Formula, Symmetry, Case, Method, Longitudinal speed of sound in a polycrystal [km/s], Transverse speed of sound in a polycrystal [km/s], Elastic Debye temperature [K], experimental value
CoAl2, P-3m1, -, DFT (LDA), 6.636, 3.618, 513.3, -
CoPd3, "Pm-3m, #221", -, MACE-MPA-0 (machine-learned potential), 4.829, 2.548, 347.1, -
ordered Al0.25In0.75N, "Pm-3m, #221", at the lattice parameters of ScIn3N4, PET-OMAD-S (machine-learned potential), 6.256, 3.644, 521.8, -
Lu2Zr2O7 pyrochlore, -, -, MACE-MPA-0 (machine-learned potential), 6.137, 3.409, 480.9, -
PdAl2, "Fm-3m, #225", -, PET-OMAD-S (machine-learned potential), 5.897, 2.925, 379.9, -
Al3PAsSb, "Imm2, #44", -, DFT-PBE, 5.732, 3.272, 372.0, -
C15 KBi2, -, -, PET-OMat-S (machine-learned potential), 2.586, 1.312, 131.6, "Debye temperature 123.4 K (single crystal, calorimetric, low-temperature specific heat)"
rock-salt VC, -, -, PET-OMAD-S (machine-learned potential), 9.316, 5.441, 872.9, -
GaAl2As3, "I-4m2, #119", -, DFT-PBEsol, 5.454, 3.101, 361.7, -
L12 HfAl3, Pm-3m, -, MACE-MPA-0 (machine-learned potential), 5.702, 3.272, 421.8, -
rock-salt InN, Fm-3m, -, DFT-PBE, 5.920, 3.409, 479.9, InN (P63mc): Debye temperature 660 K (298 K)
SrBaNb2O6, "Fm-3m, #225", -, MACE-MPA-0 (machine-learned potential), 6.554, 3.468, 479.6, -
antiperovskite Ca3PbO, -, -, DFT (LDA), 4.988, 3.120, 369.3, -
B2 RuSi, -, -, DFT-r2SCAN, 7.116, 3.682, 530.9, -
Zn2Ta2O7, Fd-3m, -, MACE-MPA-0 (machine-learned potential), 5.682, 3.137, 447.9, -
TiRuTe, "F-43m, #216", at the lattice parameters of TiFeTe, MACE-MPA-0 (machine-learned potential), 6.191, 2.104, 280.7, -
YTiO3, "Pm-3m, #221", -, MACE-MPA-0 (machine-learned potential), 7.901, 3.974, 581.9, -
6H-GeC, "P6_3mc, #186", P63mc configuration 1 prior to optimization, DFT-r2SCAN, 8.305, 5.253, 753.5, -
B2 RhAl, Pm-3m, -, DFT-PBE, 6.305, 3.380, 471.8, -
Ti, Fm-3m, -, CHGNet 0.3.0 (machine-learned potential), 4.484, 1.153, 151.2, "Ti (P63/mmc): longitudinal speed of sound 6100 m/s (298 K), transverse speed of sound 3.11 km/s (polycrystal, 293 K); Ti (α, A3, P63/mmc): Debye temperature 415 K"
SrGa3, Pm-3m, -, MACE-MPA-0 (machine-learned potential), 3.522, 2.091, 240.7, -
ScTaReZn, "F-43m, #216", -, MACE-MPA-0 (machine-learned potential), 4.621, 2.329, 306.2, -
NaCl-type SnS, -, -, DFT-PBE, 4.408, 2.503, 283.9, "SnS (Pnma): longitudinal speed of sound 3715 m/s (ultrasonic pulse echo), transverse speed of sound 1701 m/s (ultrasonic pulse echo), Debye temperature 190 K (effective lattice temperature seen by Sn, high-temperature region, 119Sn Mössbauer recoil-free fraction)"
rock-salt ScSe, -, -, PET-OMat-S (machine-learned potential), 4.926, 2.445, 298.0, -
coloradoite (HgTe), -, -, revPBE+D3(BJ), 2.662, 1.173, 120.7, "longitudinal speed of sound 2.76 km/s (298 K), Debye temperature 141 K (sphalerite)"
half-Heusler LaPtBi, "F-43m, #216", -, DFT-PBEsol, 3.506, 1.808, 201.0, -
W3Pt, "Pm-3m, #221", -, EAM (force field), 3.583, 1.545, 200.9, -
ZrZn3, "Pm-3m, #221", -, SevenNet-0 (machine-learned potential), 4.667, 2.299, 299.8, -
Pr3CdC, "Pm-3m, #221", -, SevenNet-l3i5 (machine-learned potential), 4.125, 2.151, 236.9, -
LaPb3, "Pm-3m, #221", at the lattice parameters of LaSn3, DFT-PBE, 3.163, 1.642, 180.2, -
zinc-blende AlAs, F-43m, -, PBE+D3(BJ), 5.862, 3.336, 389.2, "longitudinal speed of sound 5.7 km/s (approximate, derived from GaAs/AlAs superlattice line frequencies with elastic model, along growth axis, Raman folded acoustic phonons), Debye temperature 417 K (cubic, 300 K)"
PdAl, "Pm-3m, #221", at the lattice parameters of PdCu, MACE-MPA-0 (machine-learned potential), 5.760, 2.472, 346.6, -